Crystal	Space group	Case	Theory	Remark	Result	experimental value
ordered Sn0.2Si0.8	No. 8	-	GGA-PBE	-	calculated E_g 0.27 eV	-
PtCu3Sn4	No. 10	+2% biaxial strain in the (010) plane	PET-OMat-S (machine-learned potential)	-	energy difference ΔE with respect to the unstrained lattice 4.863 meV atom⁻¹; direction-averaged in-plane stress σ_ip (positive for tension) 1.843 GPa	-
ZrTaSi4	No. 22	-	PET-OMat-S (machine-learned potential)	-	bulk modulus B_0 149 GPa	-
ZnCdSn2O6	No. 146	-	MACE-MPA-0 (machine-learned potential)	-	cell volume per atom 12.7 A^3/atom	-
MnFe2Pd3Ni6	No. 25	+2.4% biaxial strain in the (001) plane, other dimensions held	vdW-DF-C09	-	electronic DOS in a window of about ±0.4 eV centered on the Fermi energy 0.835 states/eV per atom; spin polarization around the Fermi energy -45.80 %; highest spin moment of any atom 3.460 μ_B	-
ordered In0.5Ga0.5Te	No. 187	+0.8% biaxial strain in the (0001) plane	PBE+D3(BJ)	-	cell volume per atom 32.8 A^3/atom	-
ZnSn5O6	No. 99	-	PBE+D3(BJ)	-	calculated E_g 0.51 eV	-
rubidium bromide	No. 221	-	PBEsol+D3(BJ)	-	static ε_r 6.6	RbBr (Fm-3m): static permittivity 4.7 (bulk)
LiMn2InTe4	No. 121	-	MACE-MPA-0 (machine-learned potential)	without LO-TO splitting	maximum zone-center phonon frequency (no LO-TO splitting) 331 cm^-1	-
SrPbZr2O6	No. 25	-	GGA-PBE	-	calculated E_g 3.38 eV	-
Rb3BrI2	P-3m1	on the lattice of K3BrI2	GGA-PBE	-	calculated E_g 4.02 eV	-
ordered W0.5Mo0.5O2	No. 65	-	RPBE	-	calculated E_g 0.00 eV	-
PbGeO2	No. 8	at 2 GPa	rev-vdW-DF2	-	a-axis length 4.903 Å; b-axis length 4.797 Å; lattice parameter c 11.21 Å; density 7.867 g cm⁻³; average nearest-neighbor distance ⟨d_NN⟩ 2.005 Å; shortest Ge–neighbor distance in the first coordination shell 1.908 Å	-
BaZr3O6	No. 155	-	GGA-PBEsol	-	enthalpy of formation -2.99 eV per atom	-
Bi3InO4Se2	No. 38	-	GGA-PBEsol	-	enthalpy of formation -1.04 eV per atom	-
Co2AgCu	No. 10	+0.75% biaxial strain in the (001) plane	GGA-PBEsol	-	net magnetic moment μ 0.82 μ_B/atom	-
TaWMoP3	R3	-	SevenNet-0 (machine-learned potential)	-	minimum optical phonon frequency ω_min at the Γ point (imaginary modes negative) 69.49 cm^-1	-
ZnSiPAs	No. 160	-3% biaxial strain in the (0001) plane	vdW-DF-cx	-	cell volume per atom 19.9 A^3/atom	-
cubic aluminum nitride	No. 216	-	GGA-PBE	-	bulk modulus B_0 192 GPa	AlN (wurtzite, P63mc): bulk modulus 210 GPa (300 K)
GaAlAsSb	R3m	-	GGA-PBE	-	enthalpy of formation -0.28 eV per atom	-
ordered GaSe0.5S0.5	-	2D sheet, -1% biaxial strain in its plane	GGA-PBE	-	calculated E_g 2.25 eV	-
TaMoSe4	-	2D sheet	PET-MAD-S 1.6 (machine-learned potential)	-	minimum optical phonon frequency ω_min at the Γ point (imaginary modes negative) 90.15 cm^-1	-
calcio-olivine (dicalcium silicate)	-	+2% biaxial strain in the (100) plane	HSE06@PBE	-	calculated E_g 5.97 eV	-
MnCoOS	No. 8	+2% uniaxial strain along [010]	GGA-PBE	-	highest spin moment of any atom 4.085 μ_B; energy difference ΔE with respect to the unstrained lattice 1.566 meV atom⁻¹; uniaxial stress (+ tensile, − compressive) 1.889 GPa	-
La4N2Se3	Pnnm	-	r2SCAN+D3(BJ)-ATM	without LO-TO splitting	maximum zone-center phonon frequency (no LO-TO splitting) 510 cm^-1	-
ordered Ga0.75Al0.25N	No. 8	-	GGA-PBEsol	-	hole effective mass m_h* harmonically averaged over directions 0.493 m₀	-
Hf3Co4Ni2Si6	No. 12	-	PET-OMat-S (machine-learned potential)	-	enthalpy of formation -0.74 eV per atom	-
mercury telluride	No. 216	-	DFT-LDA	-	G_VRH 14.86 GPa; modulus of elasticity (Hill average) 40.36 GPa; c11 58.29 GPa; c12 41.91 GPa; c44 22.13 GPa; Poisson's ratio (Hill) 0.358	shear modulus 14.7 GPa, Young's modulus 39.4 GPa (290 K, Hill average from single-crystal stiffnesses), C11 54.1 GPa (300 K), C12 38.1 GPa (zincblende, 290 K), C44 21.1 GPa (single crystal), Poisson's ratio 0.344 (isotropic average of measured elastic constants)
ferroelectric lithium niobate	No. 161	-1.5% biaxial strain in the (0001) plane	SCAN	-	calculated minimum direct energy gap 3.948 eV	unstrained LiNbO3 (R3c): smallest direct gap 4.0 eV (single crystal, 298 K, direct transition)
hexagonal diamond Si	P63/mmc	-	HSE06 hybrid DFT	-	calculated E_g 1.09 eV	band gap 1.2 eV (4-layer polytype, optical transmission)
sulfur	No. 152	-	GGA-PBE	doubtful: it relaxed to a cell whose proportions differ from the given one's by over 8%	cell volume per atom 33.1 A^3/atom	S (Fddd): volume 25.52 Å³/atom (diffraction)
Co2YSi2	No. 139	-	GGA-PBE	-	electronic DOS in a window of about ±0.2 eV centered on the Fermi energy 0.584 states/eV per atom; orientationally averaged unscreened plasma frequency 3.853 eV; in-plane Drude plasma frequency 3.359 eV; Drude ħω_p (c-axis component) 4.687 eV; (ρλ)_avg over directions 14.02 10⁻¹⁶ Ω m²; resistivity–mean free path product in the basal plane 16.27 10⁻¹⁶ Ω m²	-